Q: What does MS2 give for tetragonal Ti$_{2}$RhAl (P4/mmm)?
A: The DOS within ~0.2 eV of E$_{F}$ is 0.992 states/eV per atom and the average band velocity magnitude at E$_{F}$ is 3.048 10⁵ m/s.

Task: estimate the GGA-PBE result for hexagonal LuPtSn (P$\bar{6}$2m) (using the LaPtSn cell parameters).
Answer: DOS within ~0.2 eV of E$_{F}$ 0.429 states/eV per atom

Q: What does revPBE give for orthorhombic PbSi$_{3}$C$_{2}$Ge$_{2}$ (Cmm2) (uniaxially strained by -3% along [001])?
A: The DOS within ~0.2 eV of E$_{F}$ is 0.267 states/eV per atom.

Task: estimate the DFT-LDA result for tetragonal ZrTaC$_{2}$ (P4/mmm).
Answer: DOS within ~0.2 eV of E$_{F}$ 0.290 states/eV per atom and average band velocity magnitude at E$_{F}$ 7.391 10⁵ m/s

Q: What does GFN1-xTB (tight binding) give for a free-standing 2D crystal of Nb$_{2}$MoS$_{6}$?
A: The DOS within ~0.2 eV of E$_{F}$ is 1.036 states/eV per atom.

Task: estimate the GGA-PBEsol result for tetragonal La$_{2}$RuAlO$_{6}$ (P4/mmm).
Answer: DOS within ~0.2 eV of E$_{F}$ 0.347 states/eV per atom and near-E$_{F}$ spin polarization -7.07 %

Q: What does DFT-LDA give for rhombohedral NbMoS$_{4}$ (R3m) (uniaxially strained by +1.6% along [1$\bar{1}$00])?
A: The DOS within ~0.2 eV of E$_{F}$ is 0.420 states/eV per atom, the elastic strain energy is 2.703 meV atom⁻¹ and the uniaxial stress σ (positive in tension) is 3.060 GPa.

Task: estimate the GFN1-xTB (tight binding) result for a sheet of NbSSe (-0.75% uniaxial strain in its plane, at right angles to a shortest lattice vector).
Answer: DOS within ~0.2 eV of E$_{F}$ 1.531 states/eV per atom, elastic strain energy 0.181 meV atom⁻¹ and 2D uniaxial stress σ (positive in tension) -0.285 N/m

Measurements on Co (Fm-3m) find a Young's modulus of 199.7 GPa (β (fcc), 298 K) and a C11 of 225 GPa (298 K). Measurements on Co (P63/mmc) find a shear modulus of 74.82 GPa (polycrystal, 298 K).
Q: What does GGA-PBEsol give for cubic Co (Fm$\bar{3}$m)?
A: The DOS within ~0.2 eV of E$_{F}$ is 1.122 states/eV per atom, the average band velocity magnitude at E$_{F}$ is 3.862 10⁵ m/s, the near-E$_{F}$ spin polarization is -73.22 %, the VRH shear modulus G is 119.0 GPa, the Young's modulus (Voigt–Reuss–Hill average) is 306.8 GPa and the elastic stiffness constant C$_{11}$ is 337.8 GPa.

Q: What does GGA-PBEsol give for orthorhombic IrCu$_{3}$ (Cmmm) (under 4 GPa)?
A: The DOS within ~0.2 eV of E$_{F}$ is 0.541 states/eV per atom and the average band velocity magnitude at E$_{F}$ is 5.179 10⁵ m/s.

Q: What does GGA-PBEsol give for cubic Hf$_{4}$C$_{3}$N (Pm$\bar{3}$m)?
A: The DOS within ~0.2 eV of E$_{F}$ is 0.173 states/eV per atom, the VRH shear modulus G is 204.8 GPa, the Young's modulus (Voigt–Reuss–Hill average) is 488.9 GPa, the elastic stiffness constant C$_{11}$ is 579.4 GPa, the elastic stiffness constant C$_{12}$ is 108.8 GPa and the elastic stiffness constant C$_{44}$ is 186.7 GPa.

Q: What does rSCAN give for orthorhombic MoAg (Cmmm) (uniaxially strained by +2% along [001])?
A: The DOS within ~0.2 eV of E$_{F}$ is 0.678 states/eV per atom and the average band velocity magnitude at E$_{F}$ is 5.695 10⁵ m/s.

Q: What does GGA-PBE give for monoclinic RuPdGe$_{2}$ (P2$_{1}$) (remark: doubtful)?
A: The DOS within ~0.2 eV of E$_{F}$ is 0.194 states/eV per atom.

Task: estimate the GGA-PBE result for orthorhombic InSnO$_{3}$Br (Pmmm) (under biaxial strain of +2.4% in the (001) plane) (remark: doubtful).
Answer: DOS within ~0.2 eV of E$_{F}$ 0.187 states/eV per atom

Q: What does GGA-PBEsol give for orthorhombic WRe$_{7}$ (Pmmm) (uniaxially strained by -1.5% along [100])?
A: The DOS within ~0.2 eV of E$_{F}$ is 0.811 states/eV per atom, the elastic strain energy is 4.984 meV atom⁻¹ and the uniaxial stress σ (positive in tension) is -7.356 GPa.

Task: estimate the LAK result for orthorhombic NbV (Cmmm) (+2.4% (010) biaxial strain, out-of-plane dimension fixed).
Answer: DOS within ~0.2 eV of E$_{F}$ 1.680 states/eV per atom, average band velocity magnitude at E$_{F}$ 3.709 10⁵ m/s, elastic strain energy 19.55 meV atom⁻¹ and mean in-plane stress σ$_{∥}$ (positive = tensile) 7.665 GPa

Task: estimate the DFT-LDA result for a free-standing 2D crystal of FeBi$_{2}$Se$_{4}$ (remark: doubtful).
Answer: DOS within ~0.2 eV of E$_{F}$ 0.836 states/eV per atom

Q: What does GGA-PBE give for hexagonal Sb$_{2}$GaP$_{3}$ (P$\bar{6}$m2)?
A: The DOS within ~0.2 eV of E$_{F}$ is 0.371 states/eV per atom.

Task: estimate the r²SCAN result for trigonal ordered W$_{0.5}$Mo$_{0.5}$N (P3m1) (under biaxial strain of +2% in the (10$\bar{1}$0) plane).
Answer: DOS within ~0.2 eV of E$_{F}$ 0.667 states/eV per atom

Q: What does GGA-PBEsol give for eta-Hf3N2 (R-3m) (+2% biaxial strain in the (0001) plane, other dimensions held)?
A: The DOS within ~0.2 eV of E$_{F}$ is 0.336 states/eV per atom, the elastic strain energy is 17.22 meV atom⁻¹ and the mean in-plane stress σ$_{∥}$ (positive = tensile) is 9.681 GPa.

Q: What does GGA-PBE give for AuSbSSe (Amm2)?
A: The DOS within ~0.2 eV of E$_{F}$ is 0.237 states/eV per atom and the average band velocity magnitude at E$_{F}$ is 8.141 10⁵ m/s.

Q: What does r²SCAN give for TiNbCo3Al3 (R-3m)?
A: The DOS within ~0.2 eV of E$_{F}$ is 0.486 states/eV per atom.

Task: estimate the RPBE result for rhombohedral ordered HgS$_{0.5}$Se$_{0.5}$ (R$\bar{3}$m).
Answer: DOS within ~0.2 eV of E$_{F}$ 0.429 states/eV per atom and average band velocity magnitude at E$_{F}$ 5.357 10⁵ m/s

Task: estimate the GGA-PBEsol result for monoclinic WGeSi (Cm) (uniaxially strained by +2.4% along [100]).
Answer: DOS within ~0.2 eV of E$_{F}$ 0.185 states/eV per atom, elastic strain energy 10.19 meV atom⁻¹ and uniaxial stress σ (positive in tension) 9.256 GPa

Q: What does GGA-PBEsol give for trigonal CSi$_{3}$ (P3m1) (under +1.8% shear between [0001] and [1$\bar{1}$00])?
A: The DOS within ~0.2 eV of E$_{F}$ is 0.251 states/eV per atom, the average band velocity magnitude at E$_{F}$ is 5.726 10⁵ m/s, the elastic strain energy is 0.856 meV atom⁻¹ and the τ$_{shear}$ is 1.076 GPa.

Task: estimate the GGA-PBEsol result for tetragonal NbAg (P4/nmm) (under biaxial strain of -1% in the (001) plane).
Answer: DOS within ~0.2 eV of E$_{F}$ 0.825 states/eV per atom, average band velocity magnitude at E$_{F}$ 3.944 10⁵ m/s, elastic strain energy 2.569 meV atom⁻¹ and mean in-plane stress σ$_{∥}$ (positive = tensile) -2.491 GPa

Q: What does GGA-PBE give for tetragonal Li$_{2}$NaGa$_{2}$ (I4/mmm)?
A: The DOS within ~0.2 eV of E$_{F}$ is 0.414 states/eV per atom.

Q: What does r2SCAN+rVV10 give for Hf3P2S3 (P-62m)?
A: The DOS within ~0.2 eV of E$_{F}$ is 0.124 states/eV per atom.

Q: What does GGA-PBE give for rutile MoO$_{2}$?
A: The DOS within ~0.2 eV of E$_{F}$ is 0.304 states/eV per atom and the near-E$_{F}$ spin polarization is 66.81 %.

Task: estimate the DFT-LDA result for BC8 Ge.
Answer: DOS within ~0.2 eV of E$_{F}$ 0.229 states/eV per atom

Task: estimate the GGA-PBEsol result for TiWAl2 (Pmmm) (+2.25% shear strain between [001] and [010]).
Answer: DOS within ~0.2 eV of E$_{F}$ 0.522 states/eV per atom, average band velocity magnitude at E$_{F}$ 4.179 10⁵ m/s, elastic strain energy 2.886 meV atom⁻¹ and τ$_{shear}$ 2.674 GPa

Task: estimate the rSCAN result for rock-salt ZrN.
Answer: DOS within ~0.2 eV of E$_{F}$ 0.313 states/eV per atom and average band velocity magnitude at E$_{F}$ 10.75 10⁵ m/s